Q: What does TASK give for a neutral vacancy on the Cr sublattice (V_{Cr}) (site 4 of 4) in Cr3KS5 (space group C2/m, No. 12) (periodic cell with 36 atoms) (remark: not the ground state)?
A: The total magnetization of the cell is 30 Bohr magnetons and the maximum site-projected spin moment is 3.320 Bohr magnetons.

Q: What does DFT-r2SCAN give for a neutral La interstitial in Ba2La2ZnW2O12 (space group R-3) (38-atom cell)?
A: The total magnetization of the cell is 1 Bohr magnetons and the maximum site-projected spin moment is 0.235 Bohr magnetons.

Task: estimate the optPBE-vdW result for Sb at the Ge position (Sb_{Ge}) (site 2 of 3) in Ge3O8Ti (space group Pmmm, No. 47) (sublattice concentration 1/9) (remark: doubtful).
Answer: total magnetization of the cell 0.002 Bohr magnetons and maximum site-projected spin moment 0.000 Bohr magnetons

Q: What does DFT (LDA) give for As at the O position (As_{O}) in montroydite (mercury oxide) (space group Pnma, No. 62) (sublattice concentration 1/16)?
A: The total magnetization of the cell is 1 Bohr magnetons and the maximum site-projected spin moment is 0.194 Bohr magnetons.

Task: estimate the PBEsol+U result for Co substituting for Bi in MgBi2O6 (space group P42/mnm) (1 in 8) (remark: doubtful: the moment doesn't fit the electron count, so bands are partly filled on this k-mesh).
Answer: total magnetization of the cell 2.734 Bohr magnetons and maximum site-projected spin moment 1.825 Bohr magnetons

Task: estimate the DFT-PBEsol result for Sn at the Sb position (Sn_{Sb}) (site 1 of 3) in Ca2Pd3Sb4Ti (space group C222, No. 21) (sublattice concentration 1/12) (remark: doubtful).
Answer: total magnetization of the cell 0.529 Bohr magnetons

Task: estimate the optB86b-vdW result for I at the Cl position (I_{Cl}) in AgCl6KOs (space group P312, No. 149) (sublattice concentration 1/18).
Answer: total magnetization of the cell 6 Bohr magnetons and maximum site-projected spin moment 1.366 Bohr magnetons

Q: What does DFT-r2SCAN give for the neutral Gd self-interstitial (Gd_{i}) in GdOSi (space group C2/m, No. 12) (periodic cell with 24 atoms) (remark: doubtful)?
A: The total magnetization of the cell is 7.504 Bohr magnetons and the maximum site-projected spin moment is 7.002 Bohr magnetons.

Task: estimate the r2SCAN+D3(BJ)-ATM result for Br at the S position (Br_{S}) (site 2 of 3) in AlPS3Se (space group P1, No. 1) (sublattice concentration 1/18).
Answer: total magnetization of the cell 1 Bohr magnetons and maximum site-projected spin moment 0.252 Bohr magnetons

Q: What does DFT-r2SCAN give for a neutral vacancy on the F sublattice (V_{F}) (site 3 of 3) in chromium pentafluoride (CrF5) (space group C2/c, No. 15) (periodic cell with 36 atoms)?
A: The total magnetization of the cell is 7 Bohr magnetons and the maximum site-projected spin moment is 1.554 Bohr magnetons.

Task: estimate the DFT-r2SCAN result for Mg6PSe5 (space group R3m, No. 160) (far configuration).
Answer: total magnetization of the cell 2 Bohr magnetons, maximum site-projected spin moment 0.464 Bohr magnetons and pair association energy (negative favors association) -0.046 eV

Task: estimate the DFT-PBEsol result for Re at the Te position (Re_{Te}) in paratellurite (tellurium dioxide) (sublattice concentration 1/8).
Answer: total magnetization of the cell 3 Bohr magnetons

Task: estimate the DFT-r2SCAN result for Ti at the In position (Ti_{In}) in ordered CuIn0.5Al0.5SSe (space group P1, No. 1) (sublattice concentration 1/4).
Answer: total magnetization of the cell 1 Bohr magnetons and maximum site-projected spin moment 0.907 Bohr magnetons

Q: What does LAK give for a neutral vacancy on the As sublattice (V_{As}) (8-fold site) in As3CsMg4 (space group P4/mmm, No. 123) (periodic cell with 32 atoms) (remark: doubtful)?
A: The total magnetization of the cell is 1 Bohr magnetons.

Q: What does TASK give for Bi at the Ge position (Bi_{Ge}) in cadmium germanium phosphide chalcopyrite (sublattice concentration 1/10)?
A: The total magnetization of the cell is 1 Bohr magnetons and the maximum site-projected spin moment is 0.097 Bohr magnetons.

Task: estimate the BEEF-vdW result for CoGeMn (space group P6_3/mmc, No. 194).
Answer: total magnetization of the cell 37.14 Bohr magnetons and maximum site-projected spin moment 2.641 Bohr magnetons
Experiment gives CoGeMn (P63/mmc) an ordered moment of 2.4 μB (hexagonal Ni2In-type, for Mn, NMR).

Task: estimate the DFT-HSE06 result for the neutral I self-interstitial (I_{i}) in cesium calcium iodide (CsCaI3) (space group R-3c, No. 167) (periodic cell with 30 atoms).
Answer: total magnetization of the cell 1 Bohr magnetons

Q: What does DFT (LDA) give for Sr at the Rb position (Sr_{Rb}) in Ag2HfRb2S4 (space group C222, No. 21) (sublattice concentration 1/8) (remark: doubtful)?
A: The total magnetization of the cell is 0.000 Bohr magnetons and the maximum site-projected spin moment is 0.000 Bohr magnetons.

Task: estimate the DD-RSH-CAM result for Y at the Hf position (Y_{Hf}) (site 1 of 2) in BaHf3O9Sr2 (space group P4/mmm, No. 123) (sublattice concentration 1/6) (remark: doubtful).
Answer: total magnetization of the cell 0.500 Bohr magnetons and maximum site-projected spin moment 0.231 Bohr magnetons

Task: estimate the DFT-PBEsol result for Ru at the Cu position (Ru_{Cu}) in stannite CZGS (space group I-42m, No. 121) (sublattice concentration 1/8) (remark: doubtful: the moment doesn't fit the electron count, so bands are partly filled on this k-mesh).
Answer: total magnetization of the cell 2.066 Bohr magnetons and maximum site-projected spin moment 0.990 Bohr magnetons

Q: What does DFT-PBEsol give for the neutral I self-interstitial (I_{i}) in I4Sr (space group P-1, No. 2) (periodic cell with 30 atoms)?
A: The total magnetization of the cell is 1 Bohr magnetons and the maximum site-projected spin moment is 0.268 Bohr magnetons.

Q: What does RS-DDH give for a neutral vacancy on the As sublattice (V_{As}) (site 3 of 4) in Al4As4B3P3 (space group R3m, No. 160) (periodic cell with 56 atoms)?
A: The total magnetization of the cell is 1 Bohr magnetons and the maximum site-projected spin moment is 0.083 Bohr magnetons.

Q: What does DFT-r2SCAN give for P at the O position (P_{O}) (site 3 of 3) in brownmillerite dicalcium aluminate (sublattice concentration 1/20)?
A: The total magnetization of the cell is 1 Bohr magnetons and the maximum site-projected spin moment is 0.383 Bohr magnetons.

Q: What does DFT-r2SCAN give for a neutral vacancy on the Mg sublattice (V_{Mg}) in MgNiPt2 (space group P4/mmm, No. 123) (periodic cell with 32 atoms) (remark: doubtful)?
A: The total magnetization of the cell is 9.712 Bohr magnetons.